Simulation summary

In3Ga3P5As [P3m1] by DFT-PBEsol → cell volume per atom 23 Å3/atom
MgHgC4N4S4 [I-4] by DFT (LDA) (remark: doubtful: it relaxed to a cell whose proportions differ from the given one's by over 8%) → E$_{form}$ -0.1 eV/atom
Ca2H2O2ClBr [P3m1] by OFR2 → cell volume per atom 16 Å3/atom
rhombohedral ordered Sc$_{0.4}$In$_{0.4}$Al$_{0.2}$N [R3m], lattice parameters set to Sc$_{2}$Ga$_{2}$AlN$_{5}$ values by DFT-HSE06 → theoretical band gap 3.1 eV
orthorhombic YCoC$_{2}$ [Amm2] by SCAN+rVV10 → DOS within ~0.2 eV of E$_{F}$ 0.355 states/eV per atom, average v$_{F}$ 2.315 10⁵ m/s
orthorhombic indium orthoniobate [Pnc2], under biaxial strain of -2.4% in the (001) plane by r2SCAN+D3(BJ) → static ε$_{r}$ 18
tetragonal Ca$_{8}$AgAu$_{3}$ [P422] by r2SCAN+SOC → cell volume per atom 30 Å3/atom
monoclinic AsS$_{2}$ [P2$_{1}$] by r2SCAN+D3(BJ) → theoretical band gap 1.5 eV
orthorhombic plumbic oxide [Pnnm], 1.5 GPa by DFT (LDA) (remark: doubtful: the gap is so narrow that the bands may be crossed or inverted) → theoretical E$_{g}$^dir 0.101 eV
cubic ordered NaCl$_{0.75}$Br$_{0.25}$ [Pm$\bar{3}$m] by MACE-MPA-0+D3(BJ) (machine-learned potential) → E$_{form}$ -2.0 eV/atom
TaMo2 [P4/nmm] by DFT-PBEsol → DOS within ~0.2 eV of E$_{F}$ 0.438 states/eV per atom, ħω_p (directional average) 6.699 eV, ħω_p,ab 7.055 eV, bare c-axis plasma frequency ω$_{p}$,c 5.922 eV, ⟨ρλ⟩ (orientational average) 9.484 10⁻¹⁶ Ω m², basal-plane ρλ 8.678 10⁻¹⁶ Ω m²
orthorhombic LaY$_{2}$C$_{3}$O$_{9}$F$_{3}$ [Amm2] by DFT-r2SCAN → E$_{form}$ -2.9 eV/atom
BaMgBiF [P4/nmm] by TASK (remark: doubtful) → hole effective mass (harmonic mean over directions) 0.495 mₑ
SnSi5 [P3m1] by DFT-PBEsol (remark: without LO-TO splitting) → maximum zone-center phonon frequency (no LO-TO splitting) 483 1/cm
rhombohedral RhAlF$_{6}$ [R$\bar{3}$] by DFT-PBEsol → cell volume per atom 11 Å3/atom
orthorhombic Ga$_{3}$Al$_{3}$P$_{4}$Sb$_{2}$ [Pmm2] by DFT-r2SCAN (remark: doubtful) → electron effective mass 0.33 mₑ
tetragonal CuHg$_{2}$GaS$_{4}$ [I$\bar{4}$2m] by PET-OMat-S (machine-learned potential) → Voigt–Reuss–Hill shear modulus 23.34 GPa, Hill Young's modulus E$_{H}$ 61.83 GPa, C$_{11}$ 76.02 GPa, C$_{12}$ 47.85 GPa, C$_{13}$ 49.77 GPa, C$_{33}$ 82.10 GPa
hexagonal TiZn$_{3}$ [P6$_{3}$/mmc] by DFT-PBEsol → phonon-limited basal-plane resistivity at 300 K 31.76 micro-ohm cm, e-ph resistivity at 300 K (I ∥ c) 33.59 micro-ohm cm, electron-phonon coupling strength λ 0.415, mean free path l$_{e}$ of conduction electrons at 300 K 5.932 nm
cubic barium aluminum tantalate [Fm$\bar{3}$m] by rSCAN (remark: doubtful) → hole effective mass (harmonic mean over directions) 1.216 mₑ
HgGeF6 [R-3] by vdW-DF2 → E$_{form}$ -2.1 eV/atom
stannite Cu$_{2}$HgSiTe$_{4}$ by PET-OMAD-S (machine-learned potential) → K$_{0}$ 54 GPa
monoclinic ordered Ge$_{0.25}$Sn$_{0.125}$Si$_{0.625}$ [Cm] by DFT-PBEsol → cell volume per atom 24 Å3/atom
tetragonal TiRu$_{2}$RhAl$_{2}$ [P4mm] by SOGGA → DOS within ~0.2 eV of E$_{F}$ 0.342 states/eV per atom
tetragonal germanium disulphide [I$\bar{4}$2d], under biaxial strain of +1.5% in the (001) plane by DFT-r2SCAN → lowest zone-center optical phonon frequency (negative if imaginary) 100.4 1/cm
In2Ga4PSb5 [P3m1], on the lattice of In2Ga4PAs5 by SevenNet-l3i5+D3(BJ) (machine-learned potential) → lowest zone-center optical phonon frequency (negative if imaginary) -26.76 1/cm
cubic LiYRhP [F$\bar{4}$3m] by vdW-DF → cell volume per atom 17 Å3/atom
Sc4Sb3Se [Pm-3m] by DFT-r2SCAN → ρ$_{calc}$ 5.338 g/cm³, average distance from each atom to its closest neighbor 2.895 Å, unit-cell edge length a 5.790 Å, average Sb-site bond length (6 nearest neighbors) 2.895 Å
hexagonal Li$_{2}$AgAs [P6$_{3}$/mmc] by DFT-PBEsol → DOS within ~0.2 eV of E$_{F}$ 0.069 states/eV per atom, Voigt–Reuss–Hill shear modulus 26.64 GPa, Hill Young's modulus E$_{H}$ 68.06 GPa, C$_{11}$ 118.3 GPa, C$_{12}$ 64.09 GPa, C$_{13}$ 8.66 GPa
rhombohedral niobium(IV) sulfide [R$\bar{3}$m], under biaxial strain of -1% in the (0001) plane by DFT-r2SCAN → DOS within ~0.2 eV of E$_{F}$ 0.578 states/eV per atom, average v$_{F}$ 4.549 10⁵ m/s
cubic BAs [F-43m], +2% biaxial strain in the (110) plane by DFT-PBEsol (remark: without LO-TO splitting) → maximum zone-center phonon frequency (no LO-TO splitting) 680 1/cm; vs experimental value: unstrained BAs (zinc blende, F-43m): highest zone-centre phonon 698 cm⁻¹ (single crystal, 294 K, Raman spectroscopy)
tetragonal Pb$_{2}$InO$_{3}$F [P4/nmm] by DFT-HSE06 → theoretical E$_{g}$^dir 3.194 eV
orthorhombic Sc$_{4}$PdAg [Cmmm] by MACE-MPA-0 (machine-learned potential) → K$_{0}$ 52 GPa